DFT results

compound	space group	system	experiment	method	remark	result
SrSi2	P4332	(001) surface, 6.6 Å film	-	SCAN	doubtful: it includes the strain energy of another functional's geometry	surface energy 0.9 J m⁻²
InAl2Ga3N6	No. 6	-	-	TPSS	-	volume per atom 12 A^3/atom
CrSb2	Pnnm	(010) surface, 10.1 Å film	-	LDA	-	net magnetic moment μ 1.0 Bohr magnetons per atom
WS2	No. 194	two-dimensional (2D) nanosheet, 2 layers	WS2 (R3m): ionisation energy 5.74 eV (film, 1 layer)	LDA	-	ionization energy 5.5 eV
Na3Bi(110)	No. 225	10.8 Å film	-	r2SCAN	-	surface energy 0.4 J m⁻²
orthorhombic GeS	Pnma	sheet, 3 layers	GeS (Pnma): electron affinity 4.11 eV (photoemission ionisation energy minus band gap)	LDA	-	CBM depth below vacuum 3.8 eV
SnO	Pmn21	sheet, 2 layers	SnO (P4/nmm): electron affinity 3.8 eV (printed film about 4 nm thick, UPS)	rVV10	-	CBM depth below vacuum 3.2 eV
In3GaN4	Cm	(010) surface, 8.6 Å film	-	PBEsol+D3(BJ)	-	calculated VBM–CBM gap 0.6 eV
Y2Al3GaN6	P1	-	-	r2SCAN+rVV10	-	calculated VBM–CBM gap 2.7 eV
Ca2AsCl	No. 156	point defect Se(Cl), 1 in 9	-	PBEsol	-	ΔE_sub 1.8 eV
GeSb2Te4	-	sheet	-	PW91	-	ionization energy 5.0 eV
Ge5SiN8	No. 6	neutral point defect V(Ge) (site 5 of 5), 28-atom cell	-	PBE+D3(BJ)	-	cell spin magnetic moment 4 μ_B; max. atomic spin moment ms 0.375 μ_B